DFT results

Q: What does r²SCAN+rVV10 shifted to the HSE06 gap give for GaAlSe3 (space group Cmc21)?
A: The long-wavelength limit of the optical refractive index n∞ is 2.65, the ε_inf is 7.00, the index of refraction n for 589 nm light is 2.83, the birefringence Δn at long wavelengths is 0.218, the birefringence at 589 nm is 0.265 and the energy at which direct absorption first reaches 1 per micrometre is 2.92 eV.

Task: estimate the r2SCAN meta-GGA result for La12Fe6In (space group No. 204).
Answer: ΔEf 0.07 eV atom⁻¹

Task: estimate the r2SCAN meta-GGA result for Nb2NiPd9 (space group No. 123).
Answer: Nb 4d orbital occupancy per atom 4.0, centroid of the occupied Nb 4d PDOS (EF = 0) -3.57 eV, Ni 3d orbital occupancy per atom 8.7, centroid of the occupied Ni 3d PDOS (EF = 0) -2.10 eV, Pd 4d orbital occupancy per atom 9.2 and centroid of the occupied Pd 4d PDOS (EF = 0) -3.51 eV

Q: What does r2SCAN meta-GGA give for Mn2GaC (space group No. 166)?
A: The resistivity × MFP, worst axis is 37.3 ×10⁻¹⁶ Ω m².

Q: What does r2SCAN meta-GGA give for CuTe (space group C2/m)?
A: The Bader partial charge averaged over Cu sites is 0.19 e and the Bader partial charge averaged over Te sites is -0.19 e.

Task: estimate the r²SCAN+rVV10 result for RbAgSe4 (space group No. 19).
Answer: volume per atom 28.2 Å³ per atom
Experiment gives RbAgSe4 (P212121) a volume of 29.03 Å³/atom (diffraction).

Q: What does r2SCAN meta-GGA give for HfAu6Zn5 (space group No. 10)?
A: The real permittivity ε′ at 633 nm is -14 and the imaginary part of the dielectric function at 633 nm is 23.

Q: What does r²SCAN+U give for Ba3CaLa2Cu6O13 (space group No. 8)?
A: The volume per atom is 14.4 Å³ per atom.